Simulation summary

Compound  Space group  Case  experiment  Method  Remark  E_form [eV atom⁻¹]
Sr2BiNbO6  I4/m  -  -  SevenNet-0+D3(BJ) (machine-learned potential)  -  -2.52
YInSc4Al4N10  P-1  -  -  PET-OMAD-S (machine-learned potential)  -  -1.44
Mg3Zn3Te5Se  P31m  -  -  revTPSS  doubtful: it includes the strain energy of another functional's geometry  -0.65
Y3SbP2  Immm  -  -  r²SCAN+rVV10  doubtful: it includes the strain energy of another functional's geometry  -1.67
Rh3Al  P6_3/mmc  -  -  LDA  doubtful: it includes the strain energy of another functional's geometry  -0.45
CoCu5S8  R-3m  -  -  PBEsol  -  -0.19
HfSiO4  F-43m  -  HfSiO4 (I41/amd): formation enthalpy -2050 kJ/mol (powder, 298 K, drop solution calorimetry)  LDA  doubtful: it includes the strain energy of another functional's geometry  -3.23
Sn2Ge2Te5Se3  -  2D sheet  -  r²SCAN+D3(BJ)  doubtful: it includes the strain energy of another functional's geometry  0.00
VSnS2Se2  Pm  -  -  PET-OMat-S (machine-learned potential)  doubtful: it includes the strain energy of another functional's geometry  -0.46
TiMoPt2Ni2  Cm  -  -  PBEsol  -  -0.50
Sn2Si3Ge5  C2  -  -  LDA  doubtful: it includes the strain energy of another functional's geometry  0.04
TiSiO4  Cmmm  -  -  PBE  -  -2.76
MoSeTe  Pmma  sheet, 1 layer  -  PET-OMAD-S+D3(BJ) (machine-learned potential)  -  -0.28
ScInO3  R-3  -  -  SevenNet-l3i5+D3(BJ) (machine-learned potential)  -  -2.61
Cs2SiCl6  Fm-3m  -  -  r²SCAN  -  -1.79
PdSeO3  P21/m  sheet, 1 layer  -  SevenNet-0 (machine-learned potential)  doubtful: it includes the strain energy of another functional's geometry  -0.62
CdHg3I3Br5  Pmm2  -  -  LDA  -  -0.79
WMo2S6  Cm  -  -  MACE-MPA-0+D3(BJ) (machine-learned potential)  -  -0.98
Na12Zn2SeS7  P3m1  -  -  PET-OMat-S (machine-learned potential)  -  -1.05
CaHgAs  P-62m  -  -  PBEsol  -  -0.67
CdHgZnSe3  P3m1  -  -  PBEsol  -  -0.44
zincblende ZnS  F-43m  -  formation enthalpy -202.9 kJ/mol (sphalerite, 298 K)  MACE-MPA-0+D3(BJ) (machine-learned potential)  -  -0.87
Mg3ZnSn2Si2O12  R3  -  -  PBEsol  -  -2.36
Ti2SO  Imm2  -  -  SevenNet-0+D3(BJ) (machine-learned potential)  -  -1.91